DFT results

Q: What does MS2 give for a sheet of SnSe?
A: The electron affinity is 3.62 eV.

Task: estimate the Tersoff (force field) result for trigonal Ge5Si (P3m1, trigonal) (biaxially strained by -1% in the (0001) plane).
Answer: lowest zone-centre optic mode frequency (negative when imaginary) 95.57 cm-1

Task: estimate the r2SCAN meta-GGA result for InAl2BN4 (Cm) (at 6 GPa).
Answer: a-axis length 10.96 Å, cell length b 2.874 Å, c-axis lattice parameter 4.764 Å, density 5.217 g/cc, mean NN distance 1.761 Å and average nearest-neighbor distance at the 3-coordinate In site 2.187 Å

Q: What does PET-MAD-S 1.6 (machine-learned potential) give for tetragonal BaTiO3 (P4mm) (at 4 GPa)?
A: The enthalpy difference with respect to the Pm-3m structure is -1.85 meV/atom.

Task: estimate the Stillinger-Weber (force field) result for orthorhombic ZnCdSSe (Pmc2_1, orthorhombic) (ε_[010] = +2.4%, uniaxial).
Answer: mean atomic volume 24.0 Å³ per atom

Task: estimate the r2SCAN meta-GGA result for monoclinic Zn2Pb3SeTe4 (C2/m, monoclinic).
Answer: electron band mass 0.27 m₀

Q: What does SevenNet-l3i5 (machine-learned potential) give for rhombohedral AlBN2 (R3m, rhombohedral) (biaxially strained by +2% in the (0001) plane, cell otherwise fixed)?
A: The E(ε) − E(0) is 11.80 meV/atom and the ⟨σ∥⟩ (tension positive) is 10.77 GPa.

Q: What does SevenNet-0 (machine-learned potential) give for orthorhombic V2WNbO8 (Cmm2, orthorhombic) (remark: doubtful: it relaxed to a cell whose proportions differ from the given one's by over 8%)?
A: The mean atomic volume is 11.6 Å³ per atom.

Task: estimate the DFT (PBEsol) result for monoclinic TiNb2HfO8 (Pm, monoclinic) (ε_[100] = -2.4%, uniaxial).
Answer: mean atomic volume 11.5 Å³ per atom

Q: What does HSE06@PBE give for Cs3NbO8 (I-42m) (on the lattice of Rb3NbO8)?
A: The calculated lowest direct band-gap energy E_dir is 5.367 eV.

Task: estimate the DFT (PBE) result for orthorhombic Hf4CO3 (Pmmm, orthorhombic).
Answer: density 13.32 g/cc, mean NN distance 2.257 Å, a-axis length 3.210 Å, cell length b 4.556 Å, c-axis lattice parameter 6.597 Å and average nearest-neighbor distance at the 6-coordinate O site 2.308 Å

Q: What does DFT (PBE) give for Cu2GaAlTe4 (I-4) (+0.5% biaxial strain in the (001) plane)?
A: The calculated lowest direct band-gap energy E_dir is 0.544 eV.
In the lab, Cu2GaAlTe4 (alloy, I-42d) shows a band gap of 1.65 eV (film, optical absorption).

Task: estimate the EAM (force field) result for rhombohedral AgNi (R-3m, rhombohedral).
Answer: lowest zone-centre optic mode frequency (negative when imaginary) 94.08 cm-1

Task: estimate the DFT (PBEsol) result for tetragonal Zr2HfSiO8 (P-4m2, tetragonal).
Answer: E_form -3.09 eV per atom

Q: What does DFT (PBEsol) give for hexagonal AlBe3 (P-6m2, hexagonal)?
A: The a-axis length is 2.477 Å, the c-axis lattice parameter is 8.128 Å, the density is 2.077 g/cc and the mean NN distance is 2.311 Å.

Q: What does PBE+U give for RbNiMo2O8 (P-3m1)?
A: The a-axis length is 5.790 Å and the c-axis lattice parameter is 7.649 Å.

Task: estimate the DFT (PBEsol) result for monoclinic ordered Sc0.75Ga0.25N (C2/m, monoclinic).
Answer: VRH shear modulus G 132.2 GPa, Hill-averaged Young's modulus 328.2 GPa, Poisson's ratio from the Hill-averaged bulk and shear moduli 0.242, polycrystalline longitudinal sound velocity 8.803 km s⁻¹ and S-wave velocity of the polycrystalline material 5.138 km s⁻¹

Task: estimate the Stillinger-Weber (force field) result for Hg6S5Se (P3m1).
Answer: C44 20.90 GPa, Poisson's ratio from the Hill-averaged bulk and shear moduli 0.341, polycrystalline longitudinal sound velocity 3.513 km s⁻¹, S-wave velocity of the polycrystalline material 1.724 km s⁻¹ and Debye temperature ΘD from the average sound velocity 195.6 K

Q: What does DFT (PBEsol) give for Ga5P3As2 (Imm2) (on the lattice of In5P3As2) (remark: doubtful)?
A: The VRH shear modulus G is 33.15 GPa, the Hill-averaged Young's modulus is 65.11 GPa, the Poisson's ratio from the Hill-averaged bulk and shear moduli is -0.018, the polycrystalline longitudinal sound velocity is 4.190 km s⁻¹, the S-wave velocity of the polycrystalline material is 2.989 km s⁻¹ and the Debye temperature ΘD from the average sound velocity is 323.3 K.

Q: What does MACE-MPA-0 (machine-learned potential) give for tetragonal PtCo2Fe3 (P4/mmm, tetragonal)?
A: The E_form is -0.06 eV per atom.

Q: What does SevenNet-l3i5 (machine-learned potential) give for monoclinic Ir3TiO8 (C2/m, monoclinic) (remark: without LO-TO splitting)?
A: The highest Γ-point phonon frequency is 708 cm-1.

Task: estimate the DFT (PBE) result for monoclinic Nb5Ta2C7 (C2/m, monoclinic) (same cell size and shape as Ta2Nb5N7).
Answer: average DOS within approximately ±0.4 eV of the Fermi level 0.336 states/eV per atom

Q: What does DFT (PBE) give for hexagonal AlGaNAs (P-6m2, hexagonal)?
A: The ⟨vF⟩ is 3.324 10⁵ m/s.

Q: What does CHGNet 0.3.0+D3(BJ) (machine-learned potential) give for orthorhombic ordered Mo0.75W0.25Se2 (Pmm2, orthorhombic) (biaxially strained by -1.5% in the (010) plane)?
A: The mean atomic volume is 19.5 Å³ per atom.

Task: estimate the DFT-LDA result for cubic BiMg3 (Pm-3m, cubic).
Answer: E_form -0.16 eV per atom

Task: estimate the HSE06@PBE result for hexagonal ZnO (P6_3mc, hexagonal).
Answer: calculated Eg 2.38 eV
Measurements on ZnO (hexagonal, P63mc) find a band gap of 3.3 eV.

Task: estimate the PBE+D3(BJ) result for zinc-blende BP (F-43m) (-1% uniaxial strain along [110]).
Answer: E(ε) − E(0) 1.406 meV/atom and uniaxial stress (+ tensile, − compressive) -3.875 GPa

Q: What does DFT (PBEsol) give for trigonal InAgAu2 (P3m1, trigonal)?
A: The a-axis length is 3.007 Å, the c-axis lattice parameter is 9.272 Å, the density is 14.10 g/cc and the mean NN distance is 2.874 Å.

Task: estimate the DFT (PBE) result for trigonal Sc2GaN3 (P3m1, trigonal) (remark: doubtful).
Answer: hole eff. mass (directional harmonic avg.) 2.734 m₀

Q: What does PBE0 give for tetragonal TiZrHf2O8 (P-4m2, tetragonal)?
A: The calculated lowest direct band-gap energy E_dir is 4.855 eV.

Q: What does GW (G0W0@PBE) give for orthorhombic ordered Cd0.25Zn0.75O (Amm2, orthorhombic)?
A: The calculated Eg is 0.85 eV.
Measurements on Cd0.25Zn0.75O (alloy, P63mc) find a band gap of 2.46 eV (film, near-band-edge luminescence).

Q: What does DFT (PBE) give for orthorhombic CoMnF4 (Cmm2, orthorhombic) (ε_[010] = +0.8%, uniaxial) (remark: doubtful)?
A: The hole eff. mass (directional harmonic avg.) is 6.851 m₀.